First-principles data

Within DFT-PBEsol, an ultrathin sheet of FeNiI$_{4}$ (remark: doubtful: the moment doesn't fit the electron count, so bands are partly filled on this k-mesh) is found to have a largest on-site spin moment of 3.333 Bohr magnetons.

Within r2SCANh, a neutral magnesium-on-iodine antisite defect ($\mathrm{Mg_{I}}$) in CdI2-type magnesium diiodide (supercell of 27 atoms) is found to have a largest on-site spin moment of 0.038 Bohr magnetons.

Within DFT (LDA), a neutral phosphorus-on-aluminum antisite defect ($\mathrm{P_{Al}}$) (next to 1 As and 3 Sb) in Al$_{6}$As$_{2}$PSb$_{3}$ (P31m) (supercell of 36 atoms) is found to have a largest on-site spin moment of 0.000 Bohr magnetons.

In the lab, MnGeO3 (R-3) shows an ordered moment of 4.6 μB (for Mn, at 4.2 K, by neutron diffraction, on a powder). ilmenite-type MnGeO3 (R-3) was studied in DFT (LDA), where its largest on-site spin moment equals 4.686 Bohr magnetons.